Calculated properties

Formula  Symmetry  Case  Method  Result  experimental value
ScHfN2  P63/mmc  -  OFR2  theoretical bandgap energy 0.0 eV  -
BS  P-3m1  -  rev-vdW-DF2  volume 14 Å^3/atom  -
NbRuIrCo  Pmmm  +0.8% biaxial strain in the (001) plane  rMS-RPBEl  electronic density of states near the Fermi level (within about 0.2 eV) 0.762 states/eV per atom; mean Fermi speed 4.206 10⁵ m/s; strain energy per atom 2.485 meV atom⁻¹; mean in-plane normal stress in the tension-positive convention 3.739 GPa  -
B3 zinc oxide  -  (110) in-plane biaxial strain of +1.6%  DFT-PBEsol  volume 12 Å^3/atom  unstrained ZnO (P63mc): volume = 11.80 Å³/atom (diffraction)